First-principles data

According to PBE, TaZrCN (space group P3m1) (-2.4% strain applied along the [1-100] axis) has an average volume per atom of 11.8 Å³/atom.
At the MACE-MPA-0 (machine-learned potential) level, CSi₃ (space group P3m1) ((0001) in-plane biaxial strain of +2.4%) shows an average volume per atom of 15.1 Å³/atom.
At the PET-OMAD-S (machine-learned potential) level, Cd3HgSe3Te (space group P3m1) shows an average volume per atom of 29.7 Å³/atom.
When TaRh3 (Pm-3m) is measured, the volume is 14.38 Å³/atom (diffraction). According to PET-OMat-S (machine-learned potential), L12 TaRh₃ has an average volume per atom of 14.7 Å³/atom.
Measurements on unstrained CuRhO2 (R-3m) find a volume of 11.71 Å³/atom (diffraction). At the PBE level, delafossite CuRhO₂ (space group R-3m) ((0001) in-plane biaxial strain of +3%) shows an average volume per atom of 12.7 Å³/atom.
At the PBEsol level, GaBP2 (space group P-4m2) (-1% biaxial strain in the (001) plane) shows an average volume per atom of 15.3 Å³/atom.
According to PBEsol, Mg2Hg4S3Se3 (space group P3m1) has an average volume per atom of 26.3 Å³/atom.
At the PET-OMAD-S (machine-learned potential) level, TaNbBi2 (space group Cm) shows an average volume per atom of 22.4 Å³/atom.
According to rVV10, Ge₂In₂O₅ (space group P-3m1) has an average volume per atom of 14.0 Å³/atom.
Experimentally, LaMn2Si2 (I4/mmm) has a volume of 17.96 Å³/atom (diffraction). At the PET-OMat-S (machine-learned potential) level, LaMn₂Si₂ (space group I4/mmm) shows an average volume per atom of 17.1 Å³/atom.
In experiments on unstrained SrTiO3 (Pm-3m), the volume is 11.91 Å³/atom (diffraction). At the MS2 level, cubic SrTiO3 (space group Pm-3m) (+0.8% biaxial strain in the (110) plane) shows an average volume per atom of 12.1 Å³/atom.
At the AM05 level, Hf₄ZrN₅ (space group R-3m) ((010) in-plane biaxial strain of +2%) shows an average volume per atom of 11.8 Å³/atom.
In the lab, unstrained BeO (P63mc) shows a volume of 6.90 Å³/atom (diffraction). According to PBE, bromellite (beryllium oxide) ((0001) in-plane biaxial strain of +1.2%) has an average volume per atom of 7.2 Å³/atom.
According to GFN1-xTB (tight binding), CoNi₄Si₁₀ (space group R-3m) (-1.5% strain applied along the [0001] axis) has an average volume per atom of 14.6 Å³/atom.
As measured, Si (Fd-3m) has a volume of 20.02 Å³/atom (diffraction). At the SevenNet-0 (machine-learned potential) level, silicon (Si) shows an average volume per atom of 20.4 Å³/atom.
In the lab, unstrained WSi2 (I4/mmm) shows a volume of 13.48 Å³/atom (diffraction). At the PBE level, tetragonal tungsten disilicide ((001) in-plane biaxial strain of -1.6%) shows an average volume per atom of 13.3 Å³/atom.